Calculated properties

With GGA-PBE, we obtain for HfZr₂GeO₈ in I4̄, tetragonal a directional harmonic mean hole mass ⟨1/m_h*⟩⁻¹ of 1.998 m0.
With GGA-PBE, we obtain for WSeO₆ in P2₁, monoclinic (remark: doubtful) a directional harmonic mean hole mass ⟨1/m_h*⟩⁻¹ of 2.010 m0.
With GGA-PBE, we obtain for Na₂GeO₂ in C2/c, monoclinic a directional harmonic mean hole mass ⟨1/m_h*⟩⁻¹ of 4.991 m0.
With GGA-PBEsol, we obtain for AgHgSbS3 in Cc a directional harmonic mean hole mass ⟨1/m_h*⟩⁻¹ of 0.491 m0.
With GGA-PBE, we obtain for Sn4S7Se in R3m (-1% uniaxial strain along [0001]) (remark: doubtful) a directional harmonic mean hole mass ⟨1/m_h*⟩⁻¹ of 0.883 m0.
With DFT-LDA, we obtain for GaAlAs₂ in Cm, monoclinic ([100] axis strained uniaxially by +0.8%) a directional harmonic mean hole mass ⟨1/m_h*⟩⁻¹ of 0.137 m0.
With rVV10, we obtain for LuBaPI2 in P-6m2 (at 6 GPa) a directional harmonic mean hole mass ⟨1/m_h*⟩⁻¹ of 0.144 m0.
With rev-vdW-DF2, we obtain for WMoS₃Se in R3m, rhombohedral (under biaxial strain of -1.5% in the (0001) plane) a directional harmonic mean hole mass ⟨1/m_h*⟩⁻¹ of 0.906 m0, a strain energy of 7.301 meV atom⁻¹ and an average in-plane stress (tensile positive) of -4.163 GPa.
Calculations on TaSbO5 in Pm with GGA-PBEsol yield a directional harmonic mean hole mass ⟨1/m_h*⟩⁻¹ of 2.035 m0.
Calculations on MgCu2TiO4 in C2/m (+3% biaxial strain in the (100) plane) with GGA-PBE (remark: doubtful) yield a directional harmonic mean hole mass ⟨1/m_h*⟩⁻¹ of 3.490 m0.
Calculations on PbSnF2Cl2 in P4mm with GLLB-SC yield a directional harmonic mean hole mass ⟨1/m_h*⟩⁻¹ of 1.211 m0.
Measurements on CsPbBr3 (Pnma) find a hole mass of 0.24 m_e (single crystal, angle-resolved photoelectron spectroscopy). Calculations on orthorhombic cesium lead tribromide with DFT-LDA yield a directional harmonic mean hole mass ⟨1/m_h*⟩⁻¹ of 1.296 m0.
With GGA-PBEsol, we obtain for RbKS₃ in Cmc2₁, orthorhombic a directional harmonic mean hole mass ⟨1/m_h*⟩⁻¹ of 2.518 m0.
With r²SCAN, we obtain for BaSr₂Sn₃O₉ in P4/mmm, tetragonal (remark: doubtful) a directional harmonic mean hole mass ⟨1/m_h*⟩⁻¹ of 1.476 m0.
Calculations on HgSnS₃ in R3̄, rhombohedral with PBE+D3 yield a directional harmonic mean hole mass ⟨1/m_h*⟩⁻¹ of 0.419 m0.
Calculations on alpha-quartz silicon dioxide (under biaxial strain of +1.2% in the (0001) plane) with GGA-PBEsol (remark: doubtful) yield a directional harmonic mean hole mass ⟨1/m_h*⟩⁻¹ of 3.370 m0.
Calculations on CsAu₃O₂ in P3̄m1, trigonal with r²SCAN yield a directional harmonic mean hole mass ⟨1/m_h*⟩⁻¹ of 0.670 m0.
With GGA-PBE, we obtain for Hf₂ZrTiO₈ in I4̄2m, tetragonal (ε = +1.6% along [100], all other strain components zero) (remark: doubtful) a directional harmonic mean hole mass ⟨1/m_h*⟩⁻¹ of 1.764 m0.
Calculations on Mg₃ZnO₄ in P3m1, trigonal with DFT-LDA yield a directional harmonic mean hole mass ⟨1/m_h*⟩⁻¹ of 1.002 m0.
Calculations on Al₄PAs₃ in Pmm2, orthorhombic (ε_biax = +3% in the (001) plane, all other strains zero) with DFT-LDA yield a directional harmonic mean hole mass ⟨1/m_h*⟩⁻¹ of 0.232 m0.
With optB88-vdW, we obtain for ilmenite sodium bismuthate(V) (remark: doubtful) a directional harmonic mean hole mass ⟨1/m_h*⟩⁻¹ of 6.055 m0.
With r2SCAN+D3(BJ), we obtain for Al2SeS in P3m1 (+1.5% biaxial strain in the (0001) plane) a directional harmonic mean hole mass ⟨1/m_h*⟩⁻¹ of 0.588 m0, a strain energy of 4.315 meV atom⁻¹ and an average in-plane stress (tensile positive) of 1.951 GPa.
With GGA-PBEsol, we obtain for InAl₃O₆ in R3, rhombohedral a directional harmonic mean hole mass ⟨1/m_h*⟩⁻¹ of 2.058 m0, a Hill shear modulus of 116.6 GPa, a Hill Young's modulus E_H of 296.1 GPa, a c11 of 407.7 GPa and a c12 of 160.4 GPa.
With GGA-PBEsol, we obtain for Mg₂SSe in R3̄m, rhombohedral (ε_biax = +2.4% in the (112̄0) plane, all other strains zero) a directional harmonic mean hole mass ⟨1/m_h*⟩⁻¹ of 0.386 m0, a strain energy of 11.07 meV atom⁻¹ and an average in-plane stress (tensile positive) of 3.731 GPa.
Calculations on MnNi₃F₈ in P2/m, monoclinic with GGA-PBEsol (remark: doubtful) yield a directional harmonic mean hole mass ⟨1/m_h*⟩⁻¹ of 3.998 m0.
Calculations on InGa₄AlN₆ in P3m1, trigonal ([0001] axis strained uniaxially by -2%) with MS2 yield a directional harmonic mean hole mass ⟨1/m_h*⟩⁻¹ of 0.631 m0.
Calculations on MgSnO2 in Pm (at 7.5 GPa) with optB88-vdW yield a directional harmonic mean hole mass ⟨1/m_h*⟩⁻¹ of 2.710 m0.
Calculations on hexagonal lanthanum(III) oxide in P3̄m1, trigonal with DFT-LDA (remark: doubtful) yield a directional harmonic mean hole mass ⟨1/m_h*⟩⁻¹ of 1.622 m0.
Calculations on GaAlN2 in Cm with GGA-PBE yield a directional harmonic mean hole mass ⟨1/m_h*⟩⁻¹ of 0.569 m0.
With GGA-PBE, we obtain for SnSi2O6 in C222 (at 10 GPa) (remark: doubtful) a directional harmonic mean hole mass ⟨1/m_h*⟩⁻¹ of 2.836 m0.
Calculations on CdZn₅S₆ in P3m1, trigonal (at 1.5 GPa) with PBEsol+U yield a directional harmonic mean hole mass ⟨1/m_h*⟩⁻¹ of 0.597 m0.
With r²SCAN, we obtain for sinoite (disilicon dinitride oxide) (under biaxial strain of -1.6% in the (001) plane) (remark: doubtful) a directional harmonic mean hole mass ⟨1/m_h*⟩⁻¹ of 3.552 m0.